Simulation summary

cubic TiS2 (space group Fd-3m), Ta substituting for Ti, 1 in 16 by r2SCAN meta-GGA → cell length a 9.823 Å, mean distance between the dopant and its 6 nearest neighbours 2.443 Å, relative change in volume per atom 0.245 %
scheelite-type BaMoO<sub>4</sub>, Ni replacing Mo, sublattice concentration 1/4 by r2SCAN meta-GGA → total spin moment per cell 4 Bohr magnetons, largest on-site spin moment 1.516 Bohr magnetons
Zr<sub>2</sub>Ti<sub>2</sub>CrN<sub>5</sub> (space group No. 139), neutral missing N atom (next to 1 Cr, 1 Ti and 4 Zr), 50 atoms per supercell by HSE06 hybrid DFT → DOS within ~0.4 eV of E<sub>F</sub> 0.283 states/eV per atom, spin polarization P close to the Fermi level 3.50 %, total spin moment per cell 15.18 Bohr magnetons, largest on-site spin moment 2.990 Bohr magnetons
FeNb2O6 (space group C2/m) by HSE06 hybrid DFT → cell volume per atom 12 Å³/atom; vs measured: FeNb2O6 (Pbcn): volume 11.47 Å³/atom (diffraction)
Mg2PN3 (space group Cmc21), Co substituting for P, 1 in 6 by r2SCAN+rVV10 → substitution energy 5.4 eV
AgAuSn<sub>8</sub> (space group No. 21) by DFT-LDA → DOS within ~0.4 eV of E<sub>F</sub> 0.438 states/eV per atom
MgLaZnIn (space group No. 216), Hg replacing Zn, sublattice concentration 1/8 by PET-OMAD-S (machine-learned potential) → substitution energy -0.6 eV
α-Ta<sub>2</sub>C, Bi replacing Ta, sublattice concentration 1/18 by HSE06 hybrid DFT → DOS within ~0.4 eV of E<sub>F</sub> 0.221 states/eV per atom
B19 MoRh (space group No. 51) by DFT (PBEsol) → cell volume per atom 14 Å³/atom
YbRu<sub>2</sub>Si<sub>2</sub> (space group No. 139) by optB86b-vdW → DOS within ~0.4 eV of E<sub>F</sub> 0.419 states/eV per atom
Nb<sub>4</sub>ZnAlC<sub>2</sub> (space group No. 187), neutral missing Nb atom (site 1 of 2), pure-element reservoirs, 32-atom supercell by r2SCAN+SOC → defect formation energy 3.9 eV
La2O (space group P4/mmm), (110) surface, 5.1 Å film by HISS → WF 2.3 eV
ordered Sc<sub>2</sub>Ga<sub>2.5</sub>Al<sub>0.5</sub> (space group No. 83), neutral Al-on-Ga antisite (9-fold site), pure-element reservoirs, 30-atom supercell by DFT (PBEsol) → defect formation energy 0.5 eV
stannite Cu<sub>2</sub>CdSnS<sub>4</sub> (space group No. 121), Co replacing Sn, sublattice concentration 1/4 by r2SCAN meta-GGA → cell length a 5.531 Å, c 10.82 Å, mean distance between the dopant and its 4 nearest neighbours 2.240 Å, relative change in volume per atom -2.405 %
MgTi<sub>5</sub> (space group No. 187), (11-20) face, 8.8-Å-thick slab by r2SCAN meta-GGA → specific surface energy 1.8 J m-2
CeAgGe (space group No. 186) by PBEsol+D3(BJ) (remark: doubtful: it includes the strain energy of another functional's geometry) → formation energy per atom -0.4 eV/atom
Sc<sub>8</sub>BiSbTe<sub>6</sub> (space group No. 42) by PET-OMat-S (machine-learned potential) → cell volume per atom 26 Å³/atom
Ag<sub>3</sub>Al (space group No. 15), Pd replacing Ag (next to 8 Ag and 4 Al), sublattice concentration 1/24 by DFT (PBEsol) → DOS within ~0.4 eV of E<sub>F</sub> 0.293 states/eV per atom
InGa<sub>5</sub>N<sub>5</sub>As (space group No. 8) by r2SCAN+D3(BJ)+SOC → DOS within ~0.4 eV of E<sub>F</sub> 0.043 states/eV per atom
VCrMoMn<sub>3</sub> (space group No. 139) by DFT (PBEsol) (remark: doubtful: the cell and its end members may not have kept one structure) → mixing enthalpy with respect to P4/mmm VCr<sub>2</sub>Mn<sub>3</sub> and P4/mmm VMo<sub>2</sub>Mn<sub>3</sub> 16.99 meV per atom
Zr2NbPd (space group P4/mmm), (110) surface, 7.1 Å film by r2SCAN meta-GGA → computed E<sub>gap</sub> 0.0 eV
La2NiGa10 (space group I4/mmm), neutral Ga vacancy (site 3 of 4), 26-atom cell by r2SCAN+SOC → DOS within ~0.4 eV of E<sub>F</sub> 0.289 states/eV per atom
Zr<sub>2</sub>AlN (space group No. 166) by r2SCAN meta-GGA → cell volume per atom 16 Å³/atom
NaNpCO5 (space group Pmn21), (100) surface, 12.2 Å film by HSEsol → net magnetization 0.2 μ_B/atom